Calculated properties

| Compound | Space group | Case | Theory | Mean atomic volume [A^3/atom] | expt. |
|---|---|---|---|---|---|
| tetragonal perovskite TiBaO3 | - | -1% biaxial strain in the (001) plane | DFT-PBEsol | 12.7 | unstrained TiBaO3 (P4mm): volume 12.86 Å³/atom (diffraction) |
| Sn2Fe3Ti3 | #187 | - | DFT-PBEsol | 15.4 | - |